cesium chromate (Cs$_{2}$CrO$_{4}$) (space group Pnma) by vdW-DF3-opt2 => formation energy -2.22 eV per atom; vs experimental value: formation enthalpy -1429 kJ/mol (orthorhombic)
cubic Laves phase LaAl2 (space group Fd-3m) by revTPSS => elastic constant C33 151 GPa, elastic constant C44 44.4 GPa, elastic constant C66 44.4 GPa
bismuth magnesium vanadium oxide BiMg$_{2}$VO$_{6}$ (space group Pnma) by BLYP => static dielectric constant 12.5
alpha-beryllium hydride (space group Ibam) by LAK => formation energy -0.10 eV per atom; vs experimental value: BeH2 (phase not stated): formation enthalpy -4.6 kcal/mol (298.15 K)
KI (space group Fm-3m) by MS2 => TO phonon at Γ 98.6 cm⁻¹; vs experimental value: zone-centre TO phonon 98.4 cm⁻¹
zincblende gallium nitride by DFT-HSE06 => TO phonon at Γ 550 cm⁻¹; vs experimental value: zone-centre TO phonon 555 cm⁻¹ (zincblende, 298 K, Raman)
α-tungsten hexachloride by DFT-HSE06 => calculated least direct gap 2.99 eV
orthorhombic perovskite samarium scandate by BEEF-vdW => bulk modulus 157 GPa
alpha-vanadium pentoxide (space group Pmmn), using the r2SCAN-rVV10 relaxed structure by B3LYP => calculated band gap 3.53 eV; vs experimental value: band gap 2.23 eV
spinel zinc ferrite by r²SCAN+U, harmonic (remark: without LO-TO splitting) => highest zone-center phonon 663 cm⁻¹; vs experimental value: highest zone-centre phonon 647 cm⁻¹ (spinel, 300 K, Raman spectroscopy)
1T-TiSe2 (space group P-3m1) by optB86b-vdW => volume 21.4 Å³ per atom; vs experimental value: volume 21.60 Å³/atom (diffraction)
tin arsenide Sn$_{4}$As$_{3}$ (space group R$\bar{3}$m) by DFT-PBE => formation energy -0.08 eV per atom
pyrochlore Sn$_{2}$Ta$_{2}$O$_{7}$ by r²SCAN+D4 => volume 13.6 Å³ per atom; vs experimental value: volume 13.04 Å³/atom (diffraction)
PrNi (space group Cmcm) by OFR2 => formation energy -0.27 eV per atom; vs experimental value: formation enthalpy -56.2 kJ/mol (CrB type)
neodymium nickel boride Nd$_{3}$Ni$_{13}$B$_{2}$ (space group P6/mmm) by r²SCAN+D3 (remark: in its own antiferromagnetic order; 4f moments left out) => magnetic moment 0.00 μB per atom; vs experimental value: Nd3Ni13B2 (phase not stated): saturation moment per atom 0.381 μB (4.2 K, at 9 T)
La4FeSb2S10 (space group Pbcm) by DFT-PBE => lattice constant a 15.163 Å, lattice constant b 7.661 Å, lattice constant c 13.251 Å; vs experimental value: a = 15.066, b = 7.59, c = 13.341 Å (293 K, diffraction, on the paper's own axes)